Calculated properties

SrHfSe$_{6}$, v$_{\mathrm{Se}}^{0}$ (4-fold site) in a sheet, 32-atom simulation cell
functional: DFT (PBE)
remark: doubtful
electron work function: 4.78 eV

WMoS2Se2 (space group Pm)
functional: DFT-LDA
theoretical electronic band gap: 0.83 eV
observed: WMoS2Se2 (alloy, P63/mmc): optical gap = 1.74 eV (nanostructure, UV-Vis absorbance)